Calculated properties

V2OsB2 (space group Cmmm), no spin
functional: DFT (r2SCAN)
mean atomic volume: 10.0 Å^3/atom

Ti(CN2)2 (space group Pbcn)
functional: r2SCAN+rVV10
mean atomic volume: 13.4 Å^3/atom

VP2O7 (space group P-1)
functional: r2SCAN+U
mean atomic volume: 13.9 Å^3/atom
measured: volume = 13.61 Å³/atom (293 K, diffraction)

FePt2Zn (space group P4/mmm)
functional: DFT (r2SCAN)
mean atomic volume: 14.0 Å^3/atom

Yb2Ge2O7 pyrochlore
functional: DFT (r2SCAN)
mean atomic volume: 10.8 Å^3/atom
measured: volume = 10.78 Å³/atom (diffraction)

Ge2As2Te5 (space group P-3m1)
functional: r2SCAN+D4
mean atomic volume: 27.4 Å^3/atom

NaAl3As2Te2 (space group P-4m2)
functional: r2SCAN+rVV10
mean atomic volume: 27.8 Å^3/atom

Ba16CuV7F48 (space group P-1)
functional: r2SCAN+U
mean atomic volume: 17.2 Å^3/atom

K3NaSn2O6 (space group C2/m)
functional: hybrid DFT (HSE06)
mean atomic volume: 14.2 Å^3/atom

Li2FeAlO4 (space group Pc)
functional: r2SCAN+U
mean atomic volume: 10.6 Å^3/atom

Sr5Sc2Nb3Te5 (space group I4/mmm)
functional: DFT (PBEsol)
mean atomic volume: 30.2 Å^3/atom

Au17GaAl18S36 (space group P-6m2)
functional: B3LYP
mean atomic volume: 20.5 Å^3/atom

Ca2ZnAl (space group Pmc21)
functional: DFT (r2SCAN)
mean atomic volume: 27.5 Å^3/atom

Ba2Y2O5 (space group Pbam)
functional: DFT (r2SCAN)
mean atomic volume: 18.0 Å^3/atom

Y3Ir4Tl2 (space group I4/mmm)
functional: DFT (r2SCAN)
mean atomic volume: 20.9 Å^3/atom

In2TeSe4 (space group I4/m)
functional: r2SCAN+rVV10
mean atomic volume: 28.5 Å^3/atom